tetragonal LiRu3Al4 in P4/mmm by r²SCAN → mass density 6.33 g cm⁻³, E_hull (compound itself excluded from the hull) 55 meV atom⁻¹, atomization energy per atom 4.96 eV/atom, DOS at E_F 0.52 per eV per atom
cubic ordered K0.25Li0.75TaO3 in Im-3 by r2SCAN+rVV10 → calculated band gap 3.56 eV
Heusler ScCu2In by anisotropic Eliashberg theory in PBEsol → critical temperature within the anisotropic Migdal–Eliashberg formalism 0.0 K
orthorhombic KSnBr3 in Cmcm by r2SCAN+rVV10 → cell volume per atom 32.9 Å³ per atom
Li3AgTe2 in P-4m2 by r2SCAN+rVV10 → mass density 4.59 g cm⁻³, E_hull (compound itself excluded from the hull) 14 meV atom⁻¹
xenotime-type LuAsO4 by derived from HSE06 and from the Bethe-Salpeter equation (on r2SCAN's bands) → S_1 exciton transition energy (minimum direct HSE06 gap − E_b) 5.31 eV
orthorhombic NaGaOSe in Pmc21 by HSE06 → calculated band gap 3.36 eV
monoclinic BaTeO3 in P21/m by r²SCAN → hole effective mass in the heaviest direction 10.77 m_e, energy separation between the highest and second-highest valence bands at the VBM k-point 0.04 eV, closest approach in energy of the next band to the lowest conduction band in the vicinity of the CBM 1.00 eV, minimum VB1–VB2 splitting over states near the VBM 0.00 eV, energy separation between the CBM and the opposite-spin conduction band edge 0.00 eV, magnitude of the exchange splitting of the valence band edge 0.00 eV
monoclinic FeGa4As4Se in Cm by r2SCAN+rVV10 → calculated band gap 0.49 eV
rhombohedral Tl4PbO3 in R-3m by HSE06 → calculated band gap 0.80 eV
KAsO2 in Pbcm, temperature: 300 by Boltzmann equation in r2SCAN → directionally averaged lattice contribution to the thermal conductivity at 300 K (DFT, r2SCAN) 2.54 W/m·K, minimum principal component of κ_ph(300 K) from the BTE at the r²SCAN level 0.83 W/m·K, ratio of maximum to minimum directional lattice thermal conductivity at 300 K from the Boltzmann transport equation with the r2SCAN functional 6.32, average phonon broadening relative to mode frequency at 300 K from the BTE with the r2SCAN functional 4.8 %, proportion of κ_L due to wave-like phonon tunnelling at 300 K (Boltzmann equation, r2SCAN) 12 %
orthorhombic NaOH·2H2O in Pmm2 by r2SCAN+rVV10 → mass density 1.83 g cm⁻³, atomization energy per atom 3.52 eV/atom
half-Heusler ZrIrSb by r²SCAN → net spin moment 0.00 Bohr magnetons per atom
orthorhombic BaAuTl2Bi in Cmcm by HSE06 → calculated band gap 0.00 eV
tetragonal BaGe2F in P4/nmm by r2SCAN+rVV10 → width of the energy window where the principal components of Re ε differ in sign 0.75 eV, chroma in the L*a*b* color space 14, L* 58, a* value 8, colour coordinate b* -11, minimum plasma energy over polarizations 0.35 eV
orthorhombic V2O5 in Pnma by r2SCAN+rVV10 → calculated lowest direct bandgap 2.45 eV; vs measured: V2O5 (Pmmn): smallest direct gap 2.3 eV (powder, diffuse reflectance)
TiCrH4 in P4/mmm by r²SCAN → highest magnetic moment on any atom 2.48 Bohr magnetons, saturation magnetic polarisation J_s 0.74 T, magnitude of the spin polarization at the Fermi level 4 %, energy of the lowest non-ferromagnetic order relative to the ferromagnetic state 48 meV per magnetic atom
hexagonal NaHSe in P63mc by r²SCAN → cell volume per atom 29.8 Å³ per atom
tetragonal Rb2HgS2 in I4/mmm by HSE06 → calculated band gap 3.06 eV
cubic Ho3InN in Pm-3m by r²SCAN → mass density 9.59 g cm⁻³, DOS at E_F 0.37 per eV per atom
cubic ErMg3 in Pm-3m by PBEsol → cell volume per atom 24.3 Å³ per atom
orthorhombic KLi2As in Pmmn by PBE → net spin moment 0.00 Bohr magnetons per atom
trigonal Ge7Si5 in P31m by r2SCAN+rVV10 → mass density 4.20 g cm⁻³, E_hull (compound itself excluded from the hull) 26 meV atom⁻¹, atomization energy per atom 4.35 eV/atom
orthorhombic Na2ZnTe2 in Ibam by r2SCAN+rVV10 → cell volume per atom 28.2 Å³ per atom